formula	symmetry	system	lab value	method	remark	result
YPtSb	F-43m	-	volume 23.05 Å³/atom (diffraction)	r2SCANh	-	mean atomic volume 23.6 Å3/atom
rock-salt lanthanum monophosphide	Fm$\bar{3}$m	-	a = 6.01 Å (rock-salt)	r2SCAN0	-	cell length a 6.071 Å
ferberite (FeWO4)	P2/c	-	-	HSE06+D3	D3 may have made this false; in its own antiferromagnetic order	total magnetic moment per atom 0.00 μ_B/atom
monoclinic lanthanum orthovanadate	-	-	highest zone-centre phonon 874.1 cm⁻¹ (monoclinic monazite, powder, 300 K, Raman spectroscopy)	HSEsol	without LO-TO splitting	highest Γ-point phonon frequency 935 1/cm
rutile germanium(IV) oxide	P4$_2$/mnm	-	C33 599.4 GPa (single crystal, ultrasonics), C44 161.5 GPa (rutile structure, 298 K), C66 258.4 GPa (single crystal, ultrasonics)	r2SCAN+rVV10	-	stiffness matrix element C33 591 GPa; stiffness matrix element C44 161 GPa; stiffness matrix element C66 268 GPa
CsCl-type TmCd	Pm$\bar{3}$m	-	-	DFT-PBE	-	rigidity modulus μ of the isotropic aggregate 28.3 GPa; aggregate Young's modulus 73.6 GPa; isotropic transverse contraction ratio 0.298; stiffness matrix element C11 79.5 GPa; stiffness matrix element C12 51.5 GPa; stiffness matrix element C13 51.5 GPa
Os	P63/mmc	-	shear modulus 275.2 GPa (single crystal, Hill average of measured single-crystal constants), Young's modulus 620 GPa (hexagonal, 298 K), Poisson's ratio 0.25 (hcp, 298 K, annealed), C11 749.5 GPa (single crystal, 300 K), C12 229.9 GPa (single crystal, 300 K), C13 217.8 GPa (single crystal, 300 K)	OFR2	-	rigidity modulus μ of the isotropic aggregate 275 GPa; aggregate Young's modulus 682 GPa; isotropic transverse contraction ratio 0.237; stiffness matrix element C11 784 GPa; stiffness matrix element C12 244 GPa; stiffness matrix element C13 241 GPa
dilithium oxide (Li$_2$O)	Fm$\bar{3}$m	-	C44 59 GPa (300 K, inelastic neutron scattering)	DFT-PBE	-	stiffness matrix element C33 202 GPa; stiffness matrix element C44 55.2 GPa; stiffness matrix element C66 55.2 GPa
spinel zinc thiochromite	Fd$\bar{3}$m	-	volume 17.78 Å³/atom (diffraction)	hybrid DFT (HSE06)	-	mean atomic volume 17.9 Å3/atom
potassium enneahydridorhenate (K$_2$ReH$_9$)	P$\bar{6}$2m	-	volume 12.23 Å³/atom (diffraction)	DFT (r2SCAN)	-	mean atomic volume 12.0 Å3/atom
β-gallium sesquioxide	-	-	refractive index 1.95 (β, at 589 nm)	DFT-PBE	of the electrons alone, at long wavelengths	refractive index (RI) 2.05; birefringence δ 0.0314
WCl4	C2/m	-	-	r2SCAN+U+rVV10	-	μ$_{spin}$(W) 1.21 μ_B
CaMgSi	Pnma	-	-	LAK	-	longitudinal acoustic velocity (v$_L$) 7.29 km s⁻¹; shear sound velocity 4.57 km s⁻¹; T$_{Debye}$ 529 K
Bi$_2$Ge$_3$O$_9$	P6$_3$/m	-	-	vdW-DF-cx	-	formation energy from the elements -1.58 eV/atom
antifluorite dimagnesium germanide	-	-	band gap 0.74 eV (extrapolated to 0 K)	HSE06+D3	-	calculated band gap 0.48 eV
orthorhombic perovskite terbium scandate	-	-	-	HSEsol	-	formation energy from the elements -3.81 eV/atom
haydeeite (Cu$_3$Mg(OH)$_6$Cl$_2$)	-	-	-	RPBE	in its own antiferromagnetic order	total magnetic moment per atom 0.00 μ_B/atom
sphalerite zinc monoselenide	-	-	bulk modulus 60 GPa (cubic ZnS type, mean cation polyhedral modulus, equals crystal's by symmetry)	B3LYP	-	bulk modulus 56 GPa
erbium vanadate (ErVO$_4$)	I4$_1$/amd	-	a = 7.103, c = 6.305 Å (zircon)	r2SCANh	-	cell length a 7.043 Å; cell parameter along the c axis 6.218 Å
C14 ScFe$_2$	P6$_3$/mmc	on the r2SCAN structure	-	RPA	-	cohesive energy 4.32 eV/atom
CsCl-type MgAg	-	-	-	DFT (r2SCAN)	-	cohesive energy 2.50 eV/atom
Y-124 (Ba$_2$YCu$_4$O$_8$)	Cmmm	-	-	DFT-PBEsol	-	formation energy from the elements -1.75 eV/atom
zircon gadolinium orthovanadate	-	-	volume 13.63 Å³/atom (diffraction)	HSEsol	-	mean atomic volume 13.4 Å3/atom
wolframite nickel tungsten oxide	-	-	-	HSEsol	-	ε$_∞$ 5.03